Within PBE0, Ni3V2O8 (space group Cmce) is found to have a magnetic moment of 0.2 μB/atom.

When FeCr2S4 (Fd-3m) is measured, the saturation moment per atom is 0.214 μB (spinel). Within vdW-DF2, spinel FeCr2S4 (space group Fd-3m) is found to have a magnetic moment of 0.3 μB/atom.

In the lab, Co (P63/mmc) shows a saturation moment per atom of 1.715 μB (hexagonal, near 0 K). Within r2SCAN+D3, hcp Co (space group P63/mmc) is found to have a magnetic moment of 1.7 μB/atom.

BaCoF4 (space group Cmc21) was studied in PBE+U (remark: in its own antiferromagnetic order), where its magnetic moment equals 0.0 μB/atom.

A15 Nb3Pb was studied in PBE+D3, where its magnetic moment equals 0.0 μB/atom.

C40 TaSi2 (space group P6422) was studied in MS2, where its magnetic moment equals 0.0 μB/atom.

ErFeO3 (space group Pnma) was studied in revPBE (remark: in its own antiferromagnetic order; 4f moments left out), where its magnetic moment equals 0.0 μB/atom.

Within AM05, Nb3Ir (space group Pm-3n) is found to have a magnetic moment of 0.0 μB/atom.

hcp Sc (space group P63/mmc) was studied in B3LYP, where its magnetic moment equals 0.7 μB/atom.

LaVI5O16 (space group P21/c) was studied in PBE, where its magnetic moment equals 0.0 μB/atom.

Within HSE06, Mn2SiO4 (space group Pnma) (remark: in its own antiferromagnetic order) is found to have a magnetic moment of 0.0 μB/atom.

Within PBE0, Ca2CuO3 (space group Immm) (remark: in its own antiferromagnetic order) is found to have a magnetic moment of 0.0 μB/atom.

Within HSEsol, Y5Sn3 (space group P63/mcm) is found to have a magnetic moment of 0.0 μB/atom.

B1 MnO was studied in rVV10 (remark: in its own antiferromagnetic order), where its magnetic moment equals 0.0 μB/atom.

YNi2B2C (space group I4/mmm) was studied in HSE06, where its magnetic moment equals 0.0 μB/atom.

Nb5Ge3 (space group I4/mcm) was studied in vdW-DF3-opt2, where its magnetic moment equals 0.0 μB/atom.

Within vdW-DF2, NiPS3 (space group C2/m) (remark: in its own antiferromagnetic order) is found to have a magnetic moment of 0.0 μB/atom.

Within LDA, hexagonal Ce2O3 is found to have a magnetic moment of 0.4 μB/atom.

Within r2SCAN+D3, L21 Ni2ZrAl is found to have a magnetic moment of 0.0 μB/atom.

VCo3 (space group P63/mmc) was studied in vdW-DF3-opt2, where its magnetic moment equals 0.0 μB/atom.

Within RPBE, EuZnGeS4 (space group Fddd) (remark: in its own antiferromagnetic order) is found to have a magnetic moment of 0.0 μB/atom.

α-MnS (space group Fm-3m) was studied in LAK (remark: in its own antiferromagnetic order), where its magnetic moment equals 0.0 μB/atom.

fluorite UO2 was studied in optB88-vdW, where its magnetic moment equals 0.7 μB/atom.

Within RPBE, Ni2TiSn (space group Fm-3m) is found to have a magnetic moment of 0.0 μB/atom.

Within optB86b-vdW, CeRh3 (space group Pm-3m) is found to have a magnetic moment of 0.0 μB/atom.

Eu2W3O12 (space group C2/c) was studied in B3LYP, where its magnetic moment equals 0.7 μB/atom.

rhombohedral TiF3 (space group R-3c) was studied in LDA (remark: in its own antiferromagnetic order), where its magnetic moment equals 0.0 μB/atom.

In experiments on Cs2CuCl4 (I4/mmm), the saturation moment per atom is 0.1457 μB (along c, 2 K, magnetometry). Cs2CuCl4 (space group Pnma) was studied in PBE0, where its magnetic moment equals 0.1 μB/atom.

FeGe(OH)6 (space group P1) was studied in rVV10, where its magnetic moment equals 0.1 μB/atom.

In the lab, CaIrO3 (Cmcm) shows a saturation moment per atom of 0.008 μB (polycrystal, 5 K, SQUID magnetometry). Within optB88-vdW, CaIrO3 (space group Cmcm) (remark: in its own antiferromagnetic order) is found to have a magnetic moment of 0.0 μB/atom.

LuCo3 (space group R-3m) was studied in vdW-DF3-opt2, where its magnetic moment equals 0.9 μB/atom.

Within HSE06, TiBr2 (space group P-3m1) (remark: in its own antiferromagnetic order) is found to have a magnetic moment of 0.0 μB/atom.